## Cs2LiNF6 in Fm-3m, under 3 GPa pressure
PET-OMat-S (machine-learned potential) results
remark: without LO-TO splitting
highest optical phonon frequency at Γ: 437 cm⁻¹

## C6H4N2O4 in P2_1/c, under 4.5 GPa pressure
HSE06+D3 results
volume per atom: 9 Å^3/atom
observed: C6H4N2O4 (P21/c) at ambient pressure: volume 10.37 Å³/atom (90 K, diffraction)

## InAl2As3 in Cm, ordered, space group Cm
WC results
remark: doubtful: it includes the strain energy of another functional's geometry
energy relative to the ordered Cc structure: 9.331 meV per atom

## Zr2MnZn in P4/mmm, under 2.5 GPa pressure
DFT (r2SCAN) results
near-Fermi-level density of states (DOS, window half-width ≈ 0.2 eV): 0.751 states/eV per atom
Fermi velocity averaged over the Fermi surface: 3.364 10⁵ m/s

## corundum-type Mg4Ta2O9, (0001) in-plane biaxial strain of -1.5%
B3LYP results
calculated smallest direct gap: 6.422 eV

## NpBr4 in I4_1/amd
DFT (r2SCAN) results
net spin moment: 0.6 μB/atom

## AlB2-type TaB2, (10-10) in-plane biaxial strain of -1.5%
MACE-MPA-0 (machine-learned potential) results
volume per atom: 9 Å^3/atom
observed: unstrained TaB2 (P6/mmm): volume 8.90 Å³/atom (diffraction)

## In3Ga4P6As in R3m
GW (G0W0@HSE06) results
calculated energy band gap: 1.8 eV

## Sn3O4 in Pbam
DFT (r2SCAN) results
formation energy from the elements: -1.5 eV per atom

## CuNCO in P2_1/m, (001) in-plane biaxial strain of +1.5%
DFT (LDA) results
remark: doubtful
direction-averaged hole mass mh (harmonic mean): 1.823 mₑ

## KNaPo in P4/nmm
DFT (r2SCAN) results
remark: doubtful
direction-averaged hole mass mh (harmonic mean): 0.598 mₑ

## CuMoO4-III in P-1, (001) in-plane biaxial strain of +2%
AM05 results
net spin moment: 0.0 μB/atom

## O in P4_2/mnm
r²SCAN+D3(BJ)+SOC results
maximum local spin moment: 0.830 μ_B
maximum magnitude of the site-projected orbital moment: 0.001 μ_B

## BaPbPCl in R3m
DFT-PBEsol results
direction-averaged hole mass mh (harmonic mean): 1.060 mₑ
modulus of rigidity (Hill average): 13.34 GPa
VRH-averaged elastic modulus E: 33.80 GPa
c11: 56.88 GPa
c12: 17.16 GPa

## Sn2GeSe6 in P-3m1
rev-vdW-DF2 results
formation energy from the elements: -0.3 eV per atom

## ordered PbSe0.5S0.5 in P4/mmm, +4.5% shear deformation between [001] and [110]
CAM-B3LYP results
calculated energy band gap: 3.0 eV
observed: unstrained PbSe0.5S0.5 (alloy, Fm-3m): band gap 0.33 eV (300 K)

## ZrScCu in P4/nmm
DFT-PBEsol results
near-Fermi-level density of states (DOS, window half-width ≈ 0.2 eV): 1.204 states/eV per atom

## α-PbO2
DFT (r2SCAN) results
volume per atom: 14 Å^3/atom
observed: volume 13.49 Å³/atom (diffraction)

## MnIr2 in Cmcm
DFT (r2SCAN) results
remark: not the ground state; doubtful
theoretical density: 18.68 g/cm3
avg. NN distance rNN: 2.608 angstrom
lattice parameter along the a axis: 2.679 angstrom
unit-cell edge length b: 13.80 angstrom
c-axis lattice parameter: 4.226 angstrom
average of the 12 shortest interatomic distances from the Mn site: 2.640 angstrom

## BaPdO3 in P6_3mc
TASK results
calculated energy band gap: 2.2 eV

## FePd2Au in R-3m
vdW-DF-cx results
net spin moment: 0.9 μB/atom

## As4S3Te3, sheet
WC results
remark: doubtful
ionization energy: 5.9 eV

## Mg5CdS2Se4 in P1
DFT (r2SCAN) results
theoretical density: 3.350 g/cm3
avg. NN distance rNN: 2.497 angstrom
lattice parameter along the a axis: 7.192 angstrom
unit-cell edge length b: 7.193 angstrom
c-axis lattice parameter: 7.198 angstrom
average of the 4 shortest interatomic distances from the Mg site: 2.533 angstrom

## VSe in P6_3/mmc, (10-10) in-plane biaxial strain of -1.2%
PBEsol+DMFT results
remark: not the ground state
maximum dynamically screened moment of a d shell in the paramagnetic state: 2.932 μ_B
largest instantaneous d-shell moment m_inst: 3.088 μ_B

## MgCuO2 in Cmme
TM results
calculated energy band gap: 0.0 eV

## ScAgS2 in P3m1
MACE-MPA-0 (machine-learned potential) results
modulus of rigidity (Hill average): 20.96 GPa
VRH-averaged elastic modulus E: 57.05 GPa
c11: 102.7 GPa
c12: 42.75 GPa
c13: 54.04 GPa
c33: 110.9 GPa

## CuHg2GaSe3S in Cm
PET-OMat-S (machine-learned potential) results
minimum optical phonon frequency ω_min at the Γ point (imaginary modes negative): 31.41 cm⁻¹

## palmierite-type Ba3Nb2O8, under 4.5 GPa pressure
DFT-PBEsol results
volume per atom: 16 Å^3/atom
observed: Ba3Nb2O8 (R-3m) at ambient pressure: volume 17.29 Å³/atom (diffraction)

## NbRuCoPt in Pmmm, (001) in-plane biaxial strain of +1.5%
DFT (r2SCAN) results
near-Fermi-level density of states (DOS, window half-width ≈ 0.2 eV): 0.650 states/eV per atom
Fermi velocity averaged over the Fermi surface: 3.924 10⁵ m/s
strain energy per atom: 8.981 meV per atom
average in-plane stress (tensile positive): 6.835 GPa

## ordered W0.5Mo0.5S2 in Pmma
rev-vdW-DF2 results
volume per atom: 18 Å^3/atom

## SrAsH in R3m, (0001) in-plane biaxial strain of -1.5%
PBEsol+D3 results
calculated energy band gap: 0.3 eV

## Mo7Rh6 in R-3m
MACE-MPA-0 (machine-learned potential) results
formation energy from the elements: 0.0 eV per atom